DFT results

ordered Ge1.5Sn1.5N4 in Pm, #6; vdW-DF-C09 (remark: doubtful); hole mass (harmonic mean over directions) 0.793 m_e
2H β-gallium selenide, two-dimensional (2D) nanosheet, 4 layers; HSE06@PBE; computed band gap 1.83 eV [expt.: GaSe (P63/mmc): band gap = 3.5 eV (film, doped, 1 layer, 77 K, scanning tunnelling spectroscopy)]
α-PbO2-type titanium dioxide, F substitutional on O, 1 in 16; DFT-PBE; substitution energy -0.11 eV
RuIrBr6 in P-31m, #162, Te substitutional on Br, 1 in 18; DFT-PBEsol; density of states within about 0.4 eV of the Fermi level 0.488 states/eV per atom
TaW, slab model of the (100) surface, about 8 Å thick; DFT-PBEsol; computed band gap 0.00 eV
Sn3PtS2Se6, two-dimensional (2D) nanosheet; HSE03 (remark: doubtful); electron affinity 4.88 eV
YTlGe in Cmcm, (010) surface, 15.5 Å film; DFT-PBE; surface energy 0.86 J/m²
TiIrSi2 in Pmc21, (010) surface, 9.3 Å film; r2SCAN+rVV10; work function 4.85 eV
Sn2GeSi5 in Cm; GFN1-xTB (tight binding); shear modulus (Hill average) 31.43 GPa; Young's modulus (Hill average) 77.30 GPa
Hf3SnO8 in Fmm2; DFT (LDA) (remark: doubtful: the cell's symmetry or starting geometry may have kept it from a lower structure); computed band gap 3.66 eV
W3MoO12 in P4, Ta substituting for W (site 1 of 3), 1 in 6; PET-MAD-S 1.6 (machine-learned potential); substitution energy -0.74 eV
InGaAlAs3 in Imm2; optB86b-vdW; computed widest gap near the Fermi level 0.445 eV; computed gap between filled and empty levels 0.445 eV